formula	symmetry	method	volume [Å³/atom]	experimental value
ZrTiAg	Cm	r²SCAN	19.2	-
SrAuSn	Cmcm	GGA-PBEsol	26.4	SrAuSn (Pnma): volume 25.91 Å³/atom (diffraction)
tetragonal K$_{2}$NaTiOF$_{5}$	I4mm	r²SCAN	14.3	-
cubic RhNiAl$_{2}$	Fm$\bar{3}$m	GGA-PBEsol	12.6	-